Simulation summary

Within EAM (force field), B2 NiAl (space group Pm-3m, #221) (+2.25% shear strain between [001] and [110]) is found to have a frequency of the lowest Γ-point optical mode (negative values denote imaginary frequencies) of 310.0 cm^-1.
wurtzite ZnSe was studied in PBEsol, where its calculated smallest direct gap equals 1.280 eV. Experimentally, it has a band gap of 2.8 eV (wurtzite, 300 K, direct).
Within PBEsol, Na2CoSnO4 (space group P2/m, #10) is found to have a formation energy from the elements of -1.5 eV atom⁻¹.
Ba2SnF8 (space group C2/m, #12) was studied in PBEsol (remark: doubtful), where its hole effective mass (harmonic mean over directions) equals 2.678 m_0.
Within HSE06, CdPbS2 (space group P4/mmm) is found to have a formation energy from the elements of -0.5 eV atom⁻¹.
Within SevenNet-l3i5 (machine-learned potential), MnCo2In3 (space group Cmmm, #65) is found to have a V/N of 18 Å³/atom.
Hg5SSe4 (space group I4/mmm) was studied in SevenNet-l3i5 (machine-learned potential), where its formation energy from the elements equals 0.0 eV atom⁻¹.
Within HSE06, B4N2PAs (space group R3m, #160) (-1.5% uniaxial strain along [0001]) is found to have a calculated energy band gap of 0.8 eV.
Within rev-vdW-DF2, KGaSnS4 (space group I-4, #82) (+1.5% biaxial strain in the (001) plane) is found to have a calculated smallest direct gap of 2.199 eV. In experiments on unstrained KGaSnS4 (cubic, Pa-3), the band gap is 2.1 eV.
Within HSE06, Na3InI2Cl4 (space group P-1) (+1% biaxial strain in the (001) plane) is found to have a distance from Cl to its farthest first-shell neighbor of 3.077 Å and an out-of-plane strain ε⊥ for the (001) orientation of -0.792 %.
Within HSE06, Pb3ZnSTe2Se (space group Pm, #6) (+2.4% uniaxial strain along [001], other dimensions held) is found to have an average distance from each atom to its closest neighbor of 2.718 Å, a shortest S–X distance (X in the first shell) of 2.783 Å and a distance from S to its farthest first-shell neighbor of 2.832 Å.
Sn2Si2Ge (space group R3m, #160) (-0.8% uniaxial strain along [0001]) was studied in r2SCAN (remark: without LO-TO splitting), where its ω_max(Γ) equals 412 cm^-1.
Au3SeF2 (space group Immm) was studied in r2SCAN, where its formation energy from the elements equals -0.4 eV atom⁻¹.
Within PBEsol, MgPd5Te (space group P4/mmm) is found to have an elastic tensor component C33 of 189.4 GPa, an elastic tensor component C44 of 77.66 GPa, a polycrystalline Poisson's ratio ν (Hill average) of 0.333, a longitudinal wave velocity of the polycrystalline aggregate of 4.729 km/s, a speed of sound (shear waves, polycrystal) of 2.368 km/s and a Debye temperature (elastic) of 310.1 K.
TaGeSe2 (space group P-6m2, #187) was studied in PBEsol, where its direction-averaged ρλ equals 17.25 10⁻¹⁶ Ω m², its in-plane ρλ product equals 13.33 10⁻¹⁶ Ω m², its ρλ figure of merit for c-axis transport equals 41.94 10⁻¹⁶ Ω m² and its polycrystalline Poisson's ratio ν (Hill average) equals 0.323.
Within r2SCAN+D3(BJ), BaZnO2 (space group P3121, #152) is found to have a V/N of 17 Å³/atom. Experimentally, BaZnO2 (P3121) has a volume of 17.00 Å³/atom (diffraction).
Within SOGGA, delafossite AgInO2 (space group R-3m, #166) (-1% uniaxial strain along [11-20]) is found to have a V/N of 14 Å³/atom. In experiments on unstrained AgInO2 (R-3m), the volume is 14.63 Å³/atom (diffraction).
In2AlBAs4 (space group Amm2, #38) (+2.25% biaxial strain in the (001) plane) was studied in N12, where its ΔE vs. the undeformed cell equals 6.943 meV atom⁻¹ and its average in-plane stress (tensile positive) equals 2.209 GPa.
Cd4Cu4S7Se (space group P3m1, #156) was studied in r2SCAN, where its formation energy from the elements equals -0.4 eV atom⁻¹.
SnNb2O6 (space group C2/c) (-3.6% uniaxial strain along [100], other dimensions held) was studied in DD-RSH-CAM, where its calculated energy band gap equals 2.6 eV. As measured, unstrained SnNb2O6 (C2/c) has an optical gap of 2.33 eV (roughly, with about 2.45 eV in most powders from a flux, at an unstated temperature, by diffuse reflectance).
GaAlB3N5 (space group R3m, #160) was studied in PBEsol, where its elastic tensor component C13 equals 102.0 GPa, its elastic tensor component C33 equals 736.9 GPa, its elastic tensor component C44 equals 129.0 GPa, its polycrystalline Poisson's ratio ν (Hill average) equals 0.248, its Vickers hardness (empirical model) equals 24.68 GPa and its longitudinal wave velocity of the polycrystalline aggregate equals 10.74 km/s.
HfMo4 (space group R-3m, #166) was studied in PBEsol, where its bulk elastic modulus equals 235 GPa.
Within PBEsol, VCo2 (space group Immm, #71) is found to have a total magnetic moment per atom of 0.4 Bohr magnetons per atom.
1T-TiS2 (+2% uniaxial strain along [11-20], other dimensions held) was studied in r2SCAN+D3(BJ), where its frequency of the lowest Γ-point optical mode (negative values denote imaginary frequencies) equals 126.8 cm^-1.